r²SCAN predicts that D019 Ti3In (P63/mmc) has a bulk modulus of 116 GPa.

r²SCAN predicts that Re3MnRu (C2/m) has a volume of 14.2 Å³/atom.

r²SCAN predicts that BaInZn (P6₃/mmc) has a shear modulus of 17 GPa and a Young's modulus of 42 GPa.

r2SCAN+U+rVV10 predicts that BrFeI₅Th (P1̄) has an energy of formation of -1.05 eV/atom.

r2SCAN+rVV10 gives INbS (F4̄3m) (remark: the magnetic order is undecided) a net moment of 0.17 μB/atom.

r2SCAN+rVV10 predicts that MnNiS₂ (Pna2₁) has a volume of 18.6 Å³/atom.

r²SCAN predicts that LiZnSb (F-43m) has a density of 5.28 g/cm³ and a cohesive energy of 2.32 eV/atom. When LiZnSb (GaGeLi type, P63mc) is measured, the density is 5.222 g/cm³.

r²SCAN gives N₂NbTi (R3̄m) an energy of formation of -1.54 eV/atom.

r2SCAN+rVV10 gives FO₂Pa (P3̄m1) a density of 8.32 g/cm³, an energy above competing phases of 27 meV/atom and a cohesive energy of 7.25 eV/atom.

HSE06 gives AsLu₂Se₂Tl (R3̄m) a theoretical least direct gap of 1.92 eV.

r²SCAN predicts that FeAsSe (P213) has a volume of 16.7 Å³/atom.

r2SCAN+rVV10 predicts that ordered K₁.₅Na₀.₅PtAs₂ (P1̄) has a net moment of 0.00 μB/atom.

r²SCAN gives rhombohedral Fe₁₇Gd₂ a volume of 13.8 Å³/atom. When it is measured, the volume is 13.77 Å³/atom (diffraction).

r²SCAN gives ordered NiTe₀.₂₅Se₀.₇₅S (R3) a volume of 17.5 Å³/atom.

r²SCAN gives CaClO₂Sb (P2₁/m) a volume of 19.1 Å³/atom.

r²SCAN predicts that B₂BeC₂ (P6₃/mmc) has a theoretical least direct gap of 1.13 eV.

PBE predicts that ClLu₃O₄ (R3̄m) has a density of 8.41 g/cm³, an energy above competing phases of 93 meV/atom and a cohesive energy of 6.56 eV/atom.

r²SCAN predicts that IrLu₅Pb₂ (Ima2) has an energy of formation of -0.66 eV/atom.

vdW-DF-cx gives hexagonal GeSb4Te7 (P-3m1) a density of 6.51 g/cm³ and an energy above competing phases of 0 meV/atom. Measurements on it find a density of 6.503 g/cm³ (trigonal, calculated from lattice parameters).

r2SCAN+U predicts that Br₃CoRb (Pm3̄m) has a density of 4.46 g/cm³ and an energy above competing phases of 60 meV/atom.

r²SCAN predicts that Al₂Be₃EuO₇ (P3m1) has an energy of formation of -3.08 eV/atom.

PBEsol+U+V (U and V by linear response) predicts that Co₂F₁₀Mn₃ (C2/m) (element: Mn) has a largest moment of an atom by PBEsol+U+V of 4.23 μB.

r2SCAN+rVV10 gives O₃PbRb₂ (Cmc2₁) an energy of formation of -1.40 eV/atom.

HSEsol gives BeCuP (P4/nmm) an energy of formation of -0.27 eV/atom.